{"compound": "hcp Mg", "system": "ε_[112̄0] = +2.25%, uniaxial", "observed": "unstrained Mg (P63/mmc): volume 23.79 Å³/atom (diffraction)", "method": "MACE-MPA-0 (machine-learned potential)", "average volume per atom [Å^3/atom]": 23}
{"compound": "Sr₂GaSbO₆", "space_group": "No. 225", "method": "PET-OMat-S+D3(BJ) (machine-learned potential)", "average volume per atom [Å^3/atom]": 12}
{"compound": "Co₂Ni₃Cu₃", "space_group": "No. 99", "system": "ε_biax = +1% in the (110) plane", "method": "EAM (force field)", "average volume per atom [Å^3/atom]": 11}
{"compound": "Fe₆CoPd", "space_group": "No. 38", "method": "PET-OMat-S (machine-learned potential)", "average volume per atom [Å^3/atom]": 12}
{"compound": "AsTe", "space_group": "Fm-3m", "system": "+0.5% biaxial strain in the (001) plane", "method": "revTPSS", "average volume per atom [Å^3/atom]": 26}
{"compound": "Cr₂AlVSe₆", "space_group": "No. 146", "method": "MACE-MPA-0 (machine-learned potential)", "average volume per atom [Å^3/atom]": 21}
{"compound": "SrPbTi2O6", "space_group": "I4mm", "method": "MACE-MPA-0 (machine-learned potential)", "average volume per atom [Å^3/atom]": 13}
{"compound": "Ge₂SiC", "space_group": "No. 25", "method": "PET-MAD-S 1.6 (machine-learned potential)", "remark": "doubtful: it relaxed to a cell whose proportions differ from the given one's by over 8%", "average volume per atom [Å^3/atom]": 16}
{"compound": "WTi₃Si₄", "space_group": "No. 6", "system": "ε_[100] = -0.5%, uniaxial", "method": "DFT-PBEsol", "average volume per atom [Å^3/atom]": 14}
{"compound": "WC-type MoN", "space_group": "P-6m2", "system": "+1% uniaxial strain along [1-100]", "observed": "unstrained MoN (P63mc): volume 10.01 Å³/atom (diffraction)", "method": "PET-MAD-S 1.6 (machine-learned potential)", "average volume per atom [Å^3/atom]": 10}
{"compound": "Hf3SiO8", "space_group": "Pmm2", "method": "MACE-MPA-0 (machine-learned potential)", "average volume per atom [Å^3/atom]": 11}
{"compound": "PbBi₂Te₄", "space_group": "No. 119", "method": "GFN1-xTB (tight binding)", "average volume per atom [Å^3/atom]": 32}
{"compound": "PdNiSi₂", "space_group": "No. 31", "system": "ε_[001] = +0.5%, uniaxial", "method": "DFT-PBEsol", "average volume per atom [Å^3/atom]": 13}
{"compound": "In₂AlBN₄", "space_group": "No. 156", "system": "under 8 GPa", "method": "DFT-PBEsol", "average volume per atom [Å^3/atom]": 11}
{"compound": "Sr₂CaCr₂O₇", "space_group": "No. 63", "method": "PBE+U", "average volume per atom [Å^3/atom]": 12}
{"compound": "GeIn", "space_group": "Pm-3m", "method": "SevenNet-0 (machine-learned potential)", "average volume per atom [Å^3/atom]": 23}